Computed values

crystal  space group  system  functional  remark  result  lab value
AsIn3P2  I-4m2  P_As^{0} center, 30-atom simulation cell  PBE0@PBE  -  theoretical largest gap near EF 1.827 eV; theoretical energy gap between occupied and unoccupied states 1.827 eV  -
Al2LaO6Y  R32  Pb_Al center, 1/8 substitution  HSE06@PBE  doubtful  theoretical largest gap near EF 3.005 eV  -
ordered Sn0.75Ge0.25O2  Immm  H_i^{0} center, 24-atom simulation cell  GGA-PBEsol  -  theoretical largest gap near EF 0.689 eV; theoretical energy gap between occupied and unoccupied states 0.000 eV  -
rocksalt rubidium hydride  Fm-3m  -  HSE06@PBE  -  theoretical largest gap near EF 3.863 eV; theoretical energy gap between occupied and unoccupied states 3.863 eV  band gap 4.91 eV (powder, optical transmission)
CdMg2O3  P-3m1  P_O center (next to 3 Cd and 3 Mg), 1/12 substitution  HSE  doubtful  theoretical largest gap near EF 0.842 eV; net μ_spin per cell 1 Bohr magnetons; largest single-site spin moment (m_max) 0.335 Bohr magnetons  -
BST 50/50  R3m  -  GGA-PBEsol  -  theoretical largest gap near EF 2.067 eV; theoretical energy gap between occupied and unoccupied states 2.067 eV  Ba0.5Sr0.5TiO3 (alloy, Pm-3m): optical gap 3.2 eV (film, spin-coated at 8000 rpm on Si(100), annealed 850 C, reflectance Tauc plot)
ferroelectric orthorhombic zirconium oxide  -  -  HSE06@PBE  -  theoretical largest gap near EF 5.918 eV; theoretical energy gap between occupied and unoccupied states 5.918 eV  ZrO2 (phase not stated): band gap 5.8 eV (indirect)
InN7Sc6  C2/m  -  r²SCAN  -  theoretical largest gap near EF 0.875 eV; theoretical energy gap between occupied and unoccupied states 0.875 eV  -